Calculated properties

We ran Vashishta (force field) on orthorhombic silica (Pna2<sub>1</sub>) and found that its V/N is 14 Å^3/atom. In experiments on SiO2 (P3121), the volume is 12.58 Å³/atom (diffraction). When Ti2CSe2 (I4/mmm) is calculated with rev-vdW-DF2, the V/N is 19 Å^3/atom. We ran PBE0@PBE on a sheet of Sb4S3Se3 (Pmn21) (2 layers) and found that its calculated electronic band gap is 2.1 eV. Measurements on Sb4S3Se3 (alloy, Pnma) find a band gap of 1.33 eV (nanostructure, optical absorption). We ran optB88-vdW on a two-dimensional (2D) nanosheet of 1T-tantalum diselenide (1L) and found that its average DOS within approximately ±0.2 eV of the Fermi level is 0.599 states/eV per atom. We ran DFT (PBEsol) on orthorhombic Mg1 O5 Zr2(001) surface (Cmcm) (15.6-Å-thick slab) and found that its EA is 1.5 eV. When a neutral Al-on-Ag antisite in AgAl (P-6m2) (36-atom cell) is calculated with DFT-LDA, the average DOS within approximately ±0.4 eV of the Fermi level is 0.294 states/eV per atom. We ran DFT (PBEsol) on MnP-type nickel monosilicide (Pnma) and found that its average DOS within approximately ±0.2 eV of the Fermi level is 0.288 states/eV per atom. When monoclinic Ag2 Li2 Sc1(110) surface (C2/m) (10.4-Å-thick slab) is calculated with DFT (PBE), the work function Φ is 2.7 eV. We ran DFT-LDA on the neutral point defect V<sub>Ta</sub> in orthorhombic C3 Nb1 Ta2 (Immm) (30 atoms/cell) and found that its average DOS within approximately ±0.4 eV of the Fermi level is 0.273 states/eV per atom. When cubic niobium carbide is calculated with DFT-LDA, the average DOS within approximately ±0.2 eV of the Fermi level is 0.372 states/eV per atom and the average Fermi velocity is 7.987 10⁵ m/s. We ran HSE06@PBE on a sheet of SnSSe (P63mc) (2 layers) and found that its calculated electronic band gap is 1.4 eV. Measurements on SnSSe (alloy, P-3m1) find a band gap of 1.59 eV (nanostructure, diffuse reflectance). When rhombohedral sodium niobate(11-20) surface (R3c) (11.0-Å-thick slab) is calculated with HSE06@PBE, the ionization potential is 7.7 eV.